Computed values

When Ti₂Mo in P3̄m1, No. 164 is calculated with EAM (force field), the cell volume per atom is 17.2 A^3/atom. We ran PET-MAD-S 1.6 (machine-learned potential) on AlBPSb in P3m1, No. 156 and found that its cell volume per atom is 19.5 A^3/atom. When ZnO (-1% uniaxial strain along [0001]) is calculated with DFT-PBEsol, the cell volume per atom is 11.8 A^3/atom. When unstrained ZnO (P63mc) is measured, the volume is 11.90 Å³/atom (293 K, diffraction). When antifluorite Na2S in Fm-3m (+1.5% biaxial strain in the (110) plane) is calculated with DFT (LDA), the cell volume per atom is 22.3 A^3/atom. As measured, unstrained Na2S (Fm-3m) has a volume of 23.39 Å³/atom (diffraction). We ran PET-OMAD-S (machine-learned potential) on K₂PtBr₄ in P4/mmm, No. 123 and found that its cell volume per atom is 33.1 A^3/atom. We ran DFT-PBEsol on rutile GeO₂ (-0.75% biaxial strain in the (001) plane) and found that its cell volume per atom is 9.3 A^3/atom. Measurements on unstrained GeO2 (P42/mnm) find a volume of 9.23 Å³/atom (diffraction). We ran PW91 on CaCu₅ in P6/mmm, No. 191 and found that its cell volume per atom is 15.2 A^3/atom. We ran PET-OMat-S (machine-learned potential) on SrIr2 in Fd-3m and found that its cell volume per atom is 19.4 A^3/atom. We ran DFT-PBEsol on Be2SeS in P-4m2 (3 + 3 superlattice) and found that its cell volume per atom is 15.5 A^3/atom. We ran MACE-MPA-0 (machine-learned potential) on TiAgCuW in P4mm, No. 99 and found that its cell volume per atom is 15.6 A^3/atom. We ran PET-OMat-S (machine-learned potential) on KO3Br in R3m (+2.4% biaxial strain in the (0001) plane) (remark: doubtful: it relaxed to a cell whose proportions differ from the given one's by over 8%) and found that its cell volume per atom is 19.4 A^3/atom. In experiments on unstrained KO3Br (R3m), the volume is 16.95 Å³/atom (diffraction). We ran PET-OMAD-S (machine-learned potential) on half-Heusler TiPtGe in F4̄3m, No. 216 and found that its cell volume per atom is 17.3 A^3/atom. We ran GFN1-xTB (tight binding) on Ge₃Si₅ in P4̄m2, No. 115 and found that its cell volume per atom is 22.8 A^3/atom. We ran PET-OMat-S (machine-learned potential) on alpha-Pt₂Si (at 2 GPa) and found that its cell volume per atom is 15.6 A^3/atom. In experiments on Pt2Si (I4/mmm) at ambient pressure, the volume is 15.49 Å³/atom (diffraction). When SrPd₂Ge₂ in I4/mmm, No. 139 is calculated with DFT (r2SCAN), the cell volume per atom is 20.0 A^3/atom. We ran PET-MAD-S 1.6 (machine-learned potential) on AlB2-type MgB2 in P6/mmm and found that its cell volume per atom is 9.4 A^3/atom. Experiment gives it a volume of 9.68 Å³/atom (diffraction).